DFT results

PBE+D3 gives In2PI (R3m) (at 1 GPa) a computed smallest direct gap of 1.164 eV.
GW (G0W0 from PBE) gives Li₄PCl (No. 166) (+2% biaxial (0001) strain at constant perpendicular cell length) a computed smallest direct gap of 1.905 eV.
hybrid DFT (HSE06) predicts that the bismuth iron aluminum oxide BiFe₂AlO₆ (No. 146) has a computed smallest direct gap of 2.665 eV and a largest spin moment on one atom of 4.136 μB.
B3LYP predicts that ordered CdS₀.₇₅Se₀.₂₅ (No. 156) ((0001) plane strained biaxially by -0.5%) has a computed smallest direct gap of 1.871 eV.
DFT (PBE) gives a 2D sheet of Sn₃Se₄S₂ (uniaxially strained in-plane by -2%, normal to a shortest lattice vector) a computed smallest direct gap of 1.284 eV.
DFT (r2SCAN) predicts that the potassium lanthanum titanium oxide KLaTi₂O₆ (No. 38) (keeping the KLaHf₂O₆ lattice) has a computed smallest direct gap of 3.287 eV.
revPBE gives the gallium aluminum oxide GaAlO₃ (No. 161) a computed smallest direct gap of 4.148 eV. When GaAlO3 (alloy, R-3c) is measured, the band gap is 6.45 eV (film, XPS energy-loss onset).
hybrid DFT (HSE06) gives a sheet of MoO3 a computed smallest direct gap of 3.869 eV.
hybrid DFT (HSE06) gives a 2D sheet of GaSe (gallium monoselenide) (+2% equibiaxial in-plane strain) a computed smallest direct gap of 2.667 eV.
hybrid DFT (HSE06) gives InGaPSb (No. 160) (keeping the InGaAsSb lattice) a computed smallest direct gap of 0.433 eV.
PBE0 predicts that CdZn3S4 (Pm) (-1.6% biaxial strain in the (100) plane) has a computed smallest direct gap of 3.438 eV. In experiments on Cd0.25Zn0.75S (alloy, P63mc), the band gap is 3.2 eV (film, optical absorption).
DFT (PBEsol) gives Ge₂SiN₄ (No. 9) ((001) plane strained biaxially by +1.2%) a computed smallest direct gap of 2.458 eV.
HSE06@PBE predicts that the strontium cadmium fluoride SrCdF₄ (No. 123) has a computed smallest direct gap of 6.356 eV.
DFT (PBEsol) gives SrTiO₃ (strontium titanium trioxide) (No. 127) a computed smallest direct gap of 1.909 eV. In the lab, SrTiO3 (cubic perovskite) shows a smallest direct gap of 3.75 eV (298 K, Gamma-Gamma).
HSE06@PBE gives ordered Zr₀.₂₅Hf₀.₇₅O₂ (No. 47) a computed smallest direct gap of 5.648 eV.
DFT (r2SCAN) gives a 2D sheet of WTe₂ (tungsten(IV) telluride) a computed smallest direct gap of 1.113 eV.